Compound; Space group; Case; experiment; Functional; Remark; Result
Hf2TiMoC4; C2/m; -; -; r2SCAN meta-GGA; -; computed band gap 0.00 eV
BaSrZr2O6; P4/mmm; +3% biaxial strain in the (001) plane; -; HSE06@PBE; -; computed smallest direct gap 5.206 eV
Al1 Cu2 O4 Sc1; No. 164; -; -; WC; -; volume 11.3 Å³ per atom
Mn1 Pr3 Si2; No. 62; -; -; DFT (PBE); -; volume 25.3 Å³ per atom
CoFe; R-3m; started as CuPt type; CoFe (phase not stated): density = 8.3 g/cm³ (Permendur, nominal 50% Co); DFT (PBE); -; "density 8.398 g/cm³; mean distance to the nearest neighbour 2.512 Å; lattice constant a 2.532 Å; lattice constant c 12.26 Å; shortest distance from Co to another atom 2.512 Å"
Mg1 S1 Se1 Zn1; No. 156; -; -; HSE06@PBE; -; computed band gap 3.04 eV
Nb2 O8 Sc1 Y1; No. 3; (001)-plane biaxial strain: -1.5%; -; DFT (PBEsol); -; volume 11.3 Å³ per atom
ordered NiSi0.25Ge0.75; No. 6; (001)-plane biaxial strain: -2%; -; r2SCAN meta-GGA; -; "density of states within about 0.2 eV of the Fermi level 0.312 states/eV per atom; energy relative to the unstrained cell 9.024 meV/atom; mean in-plane stress, positive in tension -5.478 GPa"
Na2 Nb1 O6 Ta1; No. 148; -; -; DFT (PBEsol); -; "density 5.860 g/cm³; mean distance to the nearest neighbour 2.059 Å; lattice constant a 5.485 Å; lattice constant c 13.56 Å; mean distance from the Na site to its 3 nearest neighbours 2.398 Å"
K1 Mg1 N2 Y1; No. 115; under 3 GPa; -; DFT (PBE); -; volume 20.5 Å³ per atom
tetragonal rutile SnO2; -; -; highest zone-centre phonon = 773 cm⁻¹ (rutile (cassiterite), Raman); SevenNet-l3i5 (machine-learned potential); without LO-TO splitting; top optical phonon 724 cm⁻¹
Co1 In1 O4 Sr1; No. 174; -; -; PBE+U; -; "lattice constant a 9.636 Å; lattice constant c 3.327 Å"